[revPBE] PtS2, free-standing 2D crystal: E_vac − E_CBM = 4.49 eV
[r2SCAN] Cd2SeS in P-4m2: bulk modulus B = 56 GPa
[PBE] ScAlO3 in R-3: Debye temperature Θ_D from the average sound velocity = 762.2 K
[PBE] InAlP2 in R3m, (11-20) surface plane, 4.0 Å slab (remark: doubtful: it includes the strain energy of another functional's geometry): surface energy per unit area = 0.58 J/m²
[PBEsol] Ti2CO in R-3m, (10-10) surface, 4.3 Å film: work function Φ = 4.15 eV
[r²SCAN+D3(BJ)-ATM] Al2TaNbO8 in Pnc2, neutral vacant aluminum site (Va_Al) (site 2 of 2), 48-atom simulation cell: computed largest E_g near the Fermi energy = 2.618 eV, computed HOMO-LUMO gap = 0.244 eV
[PET-OMat-S (machine-learned potential)] cubic CaTiO3 in Pm-3m: atomic volume = 11.8 Å^3/atom; vs experimental value: CaTiO3 (Pnma): volume = 11.18 Å³/atom (diffraction)
[revPBE+D3] AlAs, film with its surfaces parallel to the (110) planes, roughly 14 angstroms thick: ionization potential (IP) = 5.15 eV
[PET-MAD-S 1.6 (machine-learned potential)] PtSe2, neutral vacant platinum site (Va_Pt) in a sheet, 36-atom simulation cell, Se-rich chemical potentials: energy of formation = 2.38 eV
[PBE] Au2SbAsO8 in C2 (remark: doubtful): ΔE_f = -0.70 eV/atom
[LDA] SnCuO2 in P4mm, sheet, 4 layers (remark: doubtful): work function Φ = 5.30 eV
[PBE+D3(BJ)] TaZrS4 in P2/m: atomic volume = 19.9 Å^3/atom
[WC] TiBiScRuO6 in R3 (remark: doubtful: it includes the strain energy of another functional's geometry): ΔE_f = -2.12 eV/atom
[r2SCAN] 4H-ZnS, (11-20) surface plane, 7.6 Å slab (remark: doubtful: it includes the strain energy of another functional's geometry): surface energy per unit area = 0.52 J/m²
[PET-OMAD-S+D3(BJ) (machine-learned potential)] MoW3O8 in P-6m2: shear modulus (VRH average) = 59.38 GPa, VRH Young's modulus = 149.2 GPa, highest zone-center phonon frequency of the computed cell = 711.9 cm-1
[PBEsol] baddeleyite-type HfO2: cell parameter a = 5.077 Å, unit cell dimension b = 5.157 Å, length of lattice vector c = 5.245 Å, crystal density = 10.33 g/cm³, average nearest-neighbor distance ⟨d_NN⟩ = 2.065 Å, conventional-cell β = 99.65 deg; vs experimental value: a = 5.116, b = 5.172, c = 5.295 Å (on the paper's own axes), density = 10.108 g/cm³ (monoclinic, baddeleyite type, 298 K, X-ray density)
[PBE+D3(BJ)] ZrSSe in P3m1, free-standing 2D crystal, layer count 3: energy of cleavage = 0.45 J/m²
[PBE] Nb2Sn2S5ClSe2 in Cm, far configuration: electronic DOS in a window of about ±0.4 eV centered on the Fermi energy = 0.416 states/eV per atom
[PBEsol] CoAg in P-6m2, (11-20) surface plane, 8.0 Å slab: work function Φ = 4.29 eV
[PBEsol] ThTiB4 in Cmmm, neutral Th vacancy, 24-atom cell, from the pure elements: energy of formation = 6.16 eV
[PBE] FeCoPt in Imm2: electronic DOS in a window of about ±0.2 eV centered on the Fermi energy = 1.068 states/eV per atom, mean Fermi velocity ⟨v_F⟩ = 2.844 10⁵ m/s, spin polarisation near the Fermi level = -67.50 %, largest local magnetic moment (spin contribution) = 2.772 μB
[PBE] MoNiSi, film with its surfaces parallel to the (110) planes, with a thickness of about 10 Å, orientation given in the ordered crystal's own axes: electronic DOS in a window of about ±0.2 eV centered on the Fermi energy = 1.078 states/eV per atom, spin polarisation near the Fermi level = 44.88 %, largest local magnetic moment (spin contribution) = 0.726 μB
[LDA] HfSn2Se6 in C2/m (remark: doubtful: it includes the strain energy of another functional's geometry): ΔE_f = -0.65 eV/atom
[PW91] chalcopyrite CdGeAs2, (110) surface plane, 16.8 Å slab (remark: doubtful: it includes the strain energy of another functional's geometry): surface energy per unit area = 0.51 J/m²
[MACE-MPA-0 (machine-learned potential)] MgCdCr4Se8 in F-43m: shear modulus (VRH average) = 21.37 GPa, VRH Young's modulus = 57.73 GPa, highest zone-center phonon frequency of the computed cell = 279.4 cm-1, mixing energy relative to CdCr2Se4 and MgCr2Se4 in the Fd-3m structure = -0.745 meV per atom, ν (Hill average) = 0.351, longitudinal wave speed c_L in a polycrystal = 4.275 km/s
[LDA] PdAu in P4/nmm, (100) surface plane, 4.3 Å slab: electronic DOS in a window of about ±0.2 eV centered on the Fermi energy = 1.084 states/eV per atom
[optB88-vdW] HfSn3Se8 in P-3m1, sheet, 1 layer: ionization potential (IP) = 6.20 eV
[LDA] Mg2GeSiO6 in R3, neutral vacant magnesium site (Va_Mg) (site 1 of 2), 40-atom simulation cell: total magnetization of the cell = 2 μB, largest local magnetic moment (spin contribution) = 0.286 μB
[PBE] Hf4CP4 in I4/mmm, (100) surface, 9.1 Å film: E_vac − E_CBM = 4.45 eV
[PBE0@PBE] InGa2Se2S in Cm, free-standing 2D crystal, 1 layer thick (remark: doubtful): ionization potential (IP) = 6.71 eV
[PBE0@PBE] Na3Cl2Br in I4/mmm, (110) surface plane, 5.7 Å slab: E_vac − E_CBM = 1.27 eV
[HSE06] InGa2Al3N6 in P3m1, neutral vacant gallium site (Va_Ga) (site 1 of 2), 36-atom simulation cell: computed largest E_g near the Fermi energy = 0.450 eV, computed HOMO-LUMO gap = 0.000 eV, total magnetization of the cell = 3 μB, largest local magnetic moment (spin contribution) = 0.597 μB